| crystal | space group | system | method | remark | result | observed |
|---|---|---|---|---|---|---|
| hexagonal WMoTe4 | P-6m2 | - | DFT-r2SCAN | the crystal is unstable | negative of the reaction energy for O2 uptake 6.13 eV per molecule | - |
| monoclinic VOClF | Cc | - | r2SCAN+U | - | E_f -2.20 eV per atom | - |
| Na2ZnO2 | Ibam | compare: structure | PBE against the same structure | - | GGA-PBE energy difference, this structure minus the lower one in the trial report 22 meV per atom | - |
| trigonal BaPb(AsO4)2 | P321 | - | DFT-r2SCAN | - | calculated density 5.60 g/cm³; energy above the convex hull of competing phases 60 meV per atom; E_coh per atom 4.42 eV per atom | - |
| tetragonal RbNaFe2O4 | I-4 | - | DFT-r2SCAN | - | volume per atom 15.2 Å³/atom | - |
| rhombohedral Nd2Cd4Sb2As3 | R-3m | - | DFT-r2SCAN | - | volume per atom 28.3 Å³/atom | - |
| corundum-type Ti2O3 | - | - | PBEsol+DMFT at 600 K, paramagnetic | - | m*/m_band (DMFT) 1.4; linear specific-heat coefficient γ (DMFT, per f.u.) 7.1 mJ/(mol K²); largest instantaneous local magnetic moment along one axis from DMFT 1.33 μ_B; largest long-time local moment (z component, paramagnetic DMFT) 0.2 μ_B; band gap of the paramagnetic state from DMFT 0.0 eV | band gap 0.2 eV (corundum, 298 K) |
| trigonal K3Nb3O6(BO3)2 | P31m | - | DFT-PBE | - | magnetic moment per atom 0.00 Bohr magnetons per atom | - |
| RbSb | P212121 | - | DFT-r2SCAN | - | calculated density 3.96 g/cm³; energy above the convex hull of competing phases -38 meV per atom; E_coh per atom 2.22 eV per atom | density 4.08 g/cm³ (X-ray) |
| BaSrFe4O8 | P31m | - | DFT-r2SCAN | - | E_f -2.18 eV per atom | - |
| orthorhombic La2O3Te | Immm | - | r2SCAN+rVV10 | - | volume per atom 18.5 Å³/atom | - |
| CuGaSe2 | C222 | - | DFT-HSE06 | - | volume per atom 22.1 Å³/atom | CuGaSe2 (I-42d): volume 21.76 Å³/atom (293 K, diffraction) |
| Hg2O | P3121 | - | r2SCAN+rVV10 | - | calculated density 12.36 g/cm³; energy above the convex hull of competing phases 8 meV per atom; E_coh per atom 1.74 eV per atom | - |
| monoclinic CaAlH5 | C2/c | - | DFT-r2SCAN | - | volume per atom 10.1 Å³/atom | CaAlH5 (P21/c): volume 10.15 Å³/atom (diffraction) |
| alpha′-NaV2O5 | - | - | DFT-r2SCAN | - | calculated density 3.51 g/cm³; energy above the convex hull of competing phases -17 meV per atom; E_coh per atom 5.65 eV per atom | NaV2O5 (α', Pmn21): density 3.42 g/cm³ (directly measured density) |
| wurtzite MgS | P63mc | - | HSEsol | - | computed lowest direct bandgap 4.44 eV; calculated density 2.10 g/cm³ | MgS (cubic, Fm-3m): density 2.68 g/cm³ (298 K) |
| monoclinic AgMnCl4 | P21/c | - | r2SCAN+U+rVV10 | - | calculated density 3.77 g/cm³; N(E_F) 0.347 per eV per atom | - |
| tetragonal Ba2CuTeO6 | I4/mmm | - | DFT-r2SCAN | - | magnetic moment per atom 0.00 Bohr magnetons per atom | - |
| rhombohedral LaUO4 | R-3m | - | DFT-PBE | - | calculated density 8.69 g/cm³; energy above the convex hull of competing phases -38 meV per atom; E_coh per atom 7.25 eV per atom; N(E_F) 0.68 per eV per atom | - |
| trigonal SrMn2Sb2 | P-3m1 | - | DFT-PBE | - | volume per atom 27.5 Å³/atom | - |
| orthorhombic CsCaThCl7 | Cmcm | - | r2SCAN+rVV10 | - | E_f -2.60 eV per atom | - |
| Mg2MnPCl3 | P3m1 | - | r2SCAN+rVV10 | - | volume per atom 20.8 Å³/atom | - |
| V(OH)2 | P-3m1 | - | r2SCAN+U+rVV10 | - | computed lowest direct bandgap 1.89 eV | - |
| alpha-MnMoO4 | - | - | r2SCAN+U | - | E_f -2.05 eV per atom | formation enthalpy -284.8 kcal/mol (298 K, solution calorimetry) |